First-principles data

With MACE-MPA-0 (machine-learned potential), we obtain for WV3C4 [Pmm2] a bulk modulus K of 352 GPa.
With OFR2, we obtain for HP-bismuth sesquioxide [P31c] (+1.6% biaxial strain in the (10-10) plane) a mean atomic volume of 15.9 Å3/atom. Measurements on unstrained Bi2O3 (P-421c) find a volume of 16.91 Å³/atom (diffraction).
With PBEsol, we obtain for Sc2HfPd [P4/mmm] (on the lattice of Sc2HfCu) a phonon-limited basal-plane resistivity at room temperature of 33.49 μΩ·cm, a phonon-limited resistivity along the c axis at room temperature of 50.39 μΩ·cm, an electron-phonon mass enhancement parameter λ of 0.678 and an electron mean free path λ (300 K) of 3.200 nm.
With MS0, we obtain for ScRuCo2C [P4/mmm] a net magnetization of 0.35 μB per atom.
With PBEsol+DMFT, we obtain for CoSi (cobalt monosilicide) [Immm] (+3.38% shear strain between [010] and [001]) a max. long-lived d moment (PM state) of 0.126 μB, a largest instantaneous d-shell moment m_inst of 1.326 μB and a mass enhancement factor of 1.322.
Calculations on Nb2Mo2Se5Te3 [P3m1] with HSE06 yield a N(E) within ~0.4 eV of E_F of 0.126 states/eV per atom, a spin polarisation near the Fermi level of -41.90 % and a largest single-site spin moment (m_max) of 0.627 μB.
Calculations on CaCd2ZnTe4 [R3m] with PBEsol yield an effective mass of electrons of 0.10 m_e.
With HSE06, we obtain for ScAl2 [P6/mmm] a mean atomic volume of 18.2 Å3/atom.
Calculations on In5N3As2 [R3m] with PET-OMat-S (machine-learned potential) yield a mean atomic volume of 20.8 Å3/atom.
Calculations on Ti4WNi3 [P4/mmm] with r2SCAN+rVV10 yield a N(E) within ~0.2 eV of E_F of 1.178 states/eV per atom.
With r2SCAN, we obtain for Ir2MgGa [Fm-3m] a ρ_calc of 14.14 g/cc, an average nearest-neighbor distance ⟨d_NN⟩ of 2.633 angstrom, a unit-cell edge length a of 6.081 angstrom and a ⟨d_NN⟩ (Mg site, 8-fold coordination) of 2.633 angstrom.
With r2SCAN, we obtain for GaAlB2N4 [R3m] a unit-cell edge length a of 2.867 angstrom, a cell length c of 28.30 angstrom, a ρ_calc of 4.310 g/cc, an average nearest-neighbor distance ⟨d_NN⟩ of 1.663 angstrom, a shortest N nearest-neighbour distance of 1.513 angstrom and a largest N–ligand distance in the first coordination shell of 1.933 angstrom.